compound	space group	experiment	method	remark	result
NbPb₁₅Te₂₄	P1, triclinic	-	r2SCAN+rVV10	-	largest atom-resolved magnetic moment 0.79 μB; saturation magnetisation μ_0M_s 0.01 T
NiMgSi₂O₆	C2/c, monoclinic	-	r²SCAN	the magnetic order is undecided	largest atom-resolved magnetic moment 1.68 μB; saturation magnetisation μ_0M_s 0.23 T; energy of the lowest non-ferromagnetic order relative to the ferromagnetic state -1 meV per magnetic atom
hexagonal close-packed europium	-	Eu (Im-3m): ordered moment 5.9 μB (for Eu, average atomic moment, neutron diffraction)	r²SCAN	-	largest atom-resolved magnetic moment 7.36 μB; saturation magnetisation μ_0M_s 0.00 T; absolute value of the spin polarization at EF 0.00 %; energy of the lowest non-ferromagnetic order relative to the ferromagnetic state -7 meV per magnetic atom
Mg8Hg3RuS12	P1	-	HSEsol	-	largest atom-resolved magnetic moment 2.55 μB; saturation magnetisation μ_0M_s 0.00 T
MnCd₄Te₅	I4̄, tetragonal	-	r2SCAN+rVV10	-	largest atom-resolved magnetic moment 4.37 μB; saturation magnetisation μ_0M_s 0.00 T; energy of the lowest non-ferromagnetic order relative to the ferromagnetic state -5 meV per magnetic atom
cobalt aluminate	Fd3̄m, cubic	ordered moment 1.9 μB (spinel, for Co, 3 K, neutron powder diffraction)	r²SCAN	-	largest atom-resolved magnetic moment 2.44 μB; saturation magnetisation μ_0M_s 0.00 T; energy of the lowest non-ferromagnetic order relative to the ferromagnetic state -17 meV per magnetic atom
Mn2Ge3O8	C2/m	-	r2SCAN+U	-	largest atom-resolved magnetic moment 4.19 μB; saturation magnetisation μ_0M_s 0.00 T; energy of the lowest non-ferromagnetic order relative to the ferromagnetic state -3 meV per magnetic atom
AgGdBaTe₃	Cmcm, orthorhombic	-	r2SCAN+rVV10	the magnetic order is undecided	largest atom-resolved magnetic moment 7.02 μB; saturation magnetisation μ_0M_s 0.00 T; energy of the lowest non-ferromagnetic order relative to the ferromagnetic state 0.0 meV per magnetic atom